DFT results

[DFT-r2SCAN] Mo₂NbTa₃ (P4/mmm, no. 123): unit-cell parameter a = 3.238 Å, c lattice constant = 9.816 Å, mass per unit volume = 13.36 g cm⁻³, average nearest-neighbor distance ⟨dNN⟩ = 2.791 Å
[HSE06+D3] C₂H₄N₂O₂ (P2₁/c, no. 14): unit-cell parameter a = 3.501 Å, lattice parameter b = 6.147 Å, c lattice constant = 8.879 Å, mass per unit volume = 1.655 g cm⁻³, average nearest-neighbor distance ⟨dNN⟩ = 1.100 Å, conventional-cell β = 112.4 °; vs experiment: a = 3.493, b = 6.195, c = 8.952 Å (single crystal, 100 K, single-crystal X-ray diffraction, on the paper's own axes)
[DFT-r2SCAN] Ta₄C₃P (R3̄m, no. 166): unit-cell parameter a = 3.199 Å, c lattice constant = 33.40 Å, mass per unit volume = 13.30 g cm⁻³, average nearest-neighbor distance ⟨dNN⟩ = 2.257 Å
[r2SCAN+rVV10] Hf5PbSe8 (C2/m), +2% biaxial strain in the (100) plane: unit-cell parameter a = 27.87 Å, lattice parameter b = 3.685 Å, c lattice constant = 6.479 Å, mass per unit volume = 8.670 g cm⁻³, average nearest-neighbor distance ⟨dNN⟩ = 2.707 Å, minimum first-shell coordination distance d_min of Se = 2.638 Å
[DFT-PBEsol] PbMgSSe (R3m, no. 160), ε_[0001] = -1.2%, uniaxial: unit-cell parameter a = 4.000 Å, c lattice constant = 19.75 Å, mass per unit volume = 6.235 g cm⁻³, average nearest-neighbor distance ⟨dNN⟩ = 2.757 Å, minimum first-shell coordination distance d_min of Pb = 2.966 Å, maximum first-shell Pb–neighbour separation r_max = 2.993 Å
[HSE06+D3] C16H28CuN2O2 (C2/c): unit-cell parameter a = 10.94 Å, lattice parameter b = 9.756 Å, c lattice constant = 16.02 Å, mass per unit volume = 1.344 g cm⁻³, average nearest-neighbor distance ⟨dNN⟩ = 1.140 Å, conventional-cell β = 95.94 °
[r2SCAN+rVV10] HfZr2NbTe8 (C2/m): unit-cell parameter a = 27.96 Å, lattice parameter b = 3.902 Å, c lattice constant = 6.763 Å, mass per unit volume = 6.840 g cm⁻³, average nearest-neighbor distance ⟨dNN⟩ = 2.867 Å, conventional-cell β = 104.0 °
[DFT-r2SCAN] CaPb2Hf3O9 (Cmmm): unit-cell parameter a = 5.812 Å, lattice parameter b = 17.39 Å, c lattice constant = 4.093 Å, mass per unit volume = 9.101 g cm⁻³, average nearest-neighbor distance ⟨dNN⟩ = 2.184 Å, minimum first-shell coordination distance d_min of Hf = 2.039 Å
[r2SCAN+D3(BJ)] ReMo₂SSe₅ (Cm, no. 8), pressure: 8 GPa: unit-cell parameter a = 5.514 Å, lattice parameter b = 9.570 Å, c lattice constant = 6.315 Å, mass per unit volume = 8.380 g cm⁻³, average nearest-neighbor distance ⟨dNN⟩ = 2.437 Å, minimum first-shell coordination distance d_min of Se = 2.490 Å
[rVV10] C₆N₆O₃ (P2₁, no. 4): unit-cell parameter a = 5.790 Å, lattice parameter b = 7.563 Å, c lattice constant = 9.149 Å, mass per unit volume = 1.783 g cm⁻³, average nearest-neighbor distance ⟨dNN⟩ = 1.266 Å, conventional-cell β = 108.4 °; vs experiment: a = 6.093, b = 7.504, c = 9.297 Å (293 K, on the paper's own axes)
[DFT-r2SCAN] Ga₅AuRu₄ (P4/mmm, no. 123): unit-cell parameter a = 3.064 Å, c lattice constant = 14.97 Å, mass per unit volume = 11.22 g cm⁻³, average nearest-neighbor distance ⟨dNN⟩ = 2.582 Å
[HSE06+D3] SnF4 (C2/c), at 2 GPa: unit-cell parameter a = 9.689 Å, lattice parameter b = 4.882 Å, c lattice constant = 4.867 Å, mass per unit volume = 5.729 g cm⁻³, average nearest-neighbor distance ⟨dNN⟩ = 2.070 Å, minimum first-shell coordination distance d_min of Sn = 2.069 Å; vs experiment: SnF4 (I4/mmm) at ambient pressure: density 4.78 g/cm³ (292 K)
[DFT-HSE06] KCN₅O₂ (Cc, no. 9): unit-cell parameter a = 11.58 Å, lattice parameter b = 5.207 Å, c lattice constant = 8.802 Å, mass per unit volume = 1.924 g cm⁻³, average nearest-neighbor distance ⟨dNN⟩ = 1.455 Å, conventional-cell β = 94.86 °
[r2SCAN+D3(BJ)] C17H15NO4 (P1): unit-cell parameter a = 6.138 Å, lattice parameter b = 7.547 Å, c lattice constant = 7.910 Å, mass per unit volume = 1.442 g cm⁻³, average nearest-neighbor distance ⟨dNN⟩ = 1.122 Å; vs experiment: a = 6.472, b = 7.728, c = 7.996 Å (single crystal, 293.15 K, single-crystal X-ray diffraction, on the paper's own axes)
[DFT-HSE06] HfBi₂CaO₆ (R3, no. 146), pressure: 8 GPa: unit-cell parameter a = 5.810 Å, c lattice constant = 14.15 Å, mass per unit volume = 8.818 g cm⁻³, average nearest-neighbor distance ⟨dNN⟩ = 2.124 Å, average distance from the Hf site to its 6 nearest neighbors = 2.069 Å
[DFT-PBEsol] TmNaSe₂ (R3̄m, no. 166): unit-cell parameter a = 4.074 Å, c lattice constant = 20.57 Å, mass per unit volume = 5.896 g cm⁻³, average nearest-neighbor distance ⟨dNN⟩ = 2.868 Å
[DFT-r2SCAN] Mo₂MgCaN₆ (P1, no. 1): unit-cell parameter a = 3.569 Å, lattice parameter b = 5.537 Å, c lattice constant = 7.410 Å, mass per unit volume = 4.040 g cm⁻³, average nearest-neighbor distance ⟨dNN⟩ = 1.821 Å, minimum first-shell coordination distance d_min of Ca = 2.391 Å
[DFT-r2SCAN] BaAl2TiO6 (P21/c), at 2.5 GPa: unit-cell parameter a = 5.304 Å, lattice parameter b = 5.109 Å, c lattice constant = 10.18 Å, mass per unit volume = 4.509 g cm⁻³, average nearest-neighbor distance ⟨dNN⟩ = 1.851 Å
[DFT-HSE06] Sr₂AsI (R3̄m, no. 166): unit-cell parameter a = 4.618 Å, c lattice constant = 23.60 Å, mass per unit volume = 4.311 g cm⁻³, average nearest-neighbor distance ⟨dNN⟩ = 3.207 Å
[DFT-r2SCAN] Ni₇Mo₆ (R3̄m, no. 166): unit-cell parameter a = 4.718 Å, c lattice constant = 25.58 Å, mass per unit volume = 9.968 g cm⁻³, average nearest-neighbor distance ⟨dNN⟩ = 2.456 Å, minimum first-shell coordination distance d_min of Mo = 2.413 Å, maximum first-shell Mo–neighbour separation r_max = 3.004 Å
[DFT-r2SCAN] Ge7Si (P-4m2), -1.6% biaxial strain in the (001) plane: unit-cell parameter a = 3.930 Å, c lattice constant = 11.37 Å, mass per unit volume = 5.073 g cm⁻³, average nearest-neighbor distance ⟨dNN⟩ = 2.420 Å, minimum first-shell coordination distance d_min of Si = 2.398 Å, maximum first-shell Si–neighbour separation r_max = 2.398 Å
[r2SCAN+rVV10] In2B3N3P2 (R3m): unit-cell parameter a = 2.925 Å, c lattice constant = 48.18 Å, mass per unit volume = 5.109 g cm⁻³, average nearest-neighbor distance ⟨dNN⟩ = 1.819 Å
[DFT-PBEsol] Zn₅FeZr₆ (Immm, no. 71): unit-cell parameter a = 4.625 Å, lattice parameter b = 6.550 Å, c lattice constant = 13.81 Å, mass per unit volume = 7.383 g cm⁻³, average nearest-neighbor distance ⟨dNN⟩ = 2.783 Å
[DFT-r2SCAN] CoMo₃V₄ (P4/mmm, no. 123): unit-cell parameter a = 3.040 Å, c lattice constant = 11.97 Å, mass per unit volume = 8.267 g cm⁻³, average nearest-neighbor distance ⟨dNN⟩ = 2.609 Å
[DFT-r2SCAN] SnGaTi₄ (P6̄m2, no. 187), (0001) in-plane biaxial strain of +1%: unit-cell parameter a = 4.672 Å, c lattice constant = 5.529 Å, mass per unit volume = 6.036 g cm⁻³, average nearest-neighbor distance ⟨dNN⟩ = 2.707 Å, minimum first-shell coordination distance d_min of Sn = 2.697 Å, maximum first-shell Sn–neighbour separation r_max = 3.040 Å
[DFT-r2SCAN] beta-yttrium disilicate (C2/m, no. 12): unit-cell parameter a = 6.883 Å, lattice parameter b = 8.994 Å, c lattice constant = 4.736 Å, mass per unit volume = 4.004 g cm⁻³, average nearest-neighbor distance ⟨dNN⟩ = 1.741 Å, conventional-cell β = 101.8 °; vs experiment: a = 6.873, b = 8.97, c = 4.718 Å (298 K, on the paper's own axes), density 4.02 g/cm³ (β, theoretical (X-ray) density)
[DFT-r2SCAN] NiPt₂CoFe₆ (P4mm, no. 99), pressure: 2.5 GPa: unit-cell parameter a = 2.753 Å, c lattice constant = 16.28 Å, mass per unit volume = 11.34 g cm⁻³, average nearest-neighbor distance ⟨dNN⟩ = 2.514 Å, minimum first-shell coordination distance d_min of Ni = 2.441 Å, maximum first-shell Ni–neighbour separation r_max = 2.950 Å
[r2SCAN+D3(BJ)] InCuI₄ (C2/m, no. 12), pressure: 8 GPa: unit-cell parameter a = 12.62 Å, lattice parameter b = 3.910 Å, c lattice constant = 6.737 Å, mass per unit volume = 6.964 g cm⁻³, average nearest-neighbor distance ⟨dNN⟩ = 2.757 Å, minimum first-shell coordination distance d_min of Cu = 2.740 Å
[DFT-PBEsol] Ni₅Ir (P6̄2m, no. 189): unit-cell parameter a = 4.334 Å, c lattice constant = 4.104 Å, mass per unit volume = 12.08 g cm⁻³, average nearest-neighbor distance ⟨dNN⟩ = 2.497 Å, minimum first-shell coordination distance d_min of Ni = 2.491 Å, maximum first-shell Ni–neighbour separation r_max = 2.524 Å
[DFT-HSE06] B₅P₂AsSb₂ (R3m, no. 160), 0% unlike-species pairs, R3m ordering: unit-cell parameter a = 3.441 Å, c lattice constant = 42.27 Å, mass per unit volume = 4.993 g cm⁻³, average nearest-neighbor distance ⟨dNN⟩ = 2.036 Å
[r2SCAN+rVV10] Pt₃SSe₅ (Cm, no. 8): unit-cell parameter a = 12.38 Å, lattice parameter b = 3.700 Å, c lattice constant = 8.333 Å, mass per unit volume = 8.905 g cm⁻³, average nearest-neighbor distance ⟨dNN⟩ = 2.475 Å, conventional-cell β = 98.66 °
[DFT-r2SCAN] cubic NbSrO₃: unit-cell parameter a = 4.039 Å, mass per unit volume = 5.761 g cm⁻³, average nearest-neighbor distance ⟨dNN⟩ = 2.187 Å, minimum first-shell coordination distance d_min of O = 2.019 Å, maximum first-shell O–neighbour separation r_max = 2.019 Å; vs experiment: a = 4.023 Å (cubic perovskite)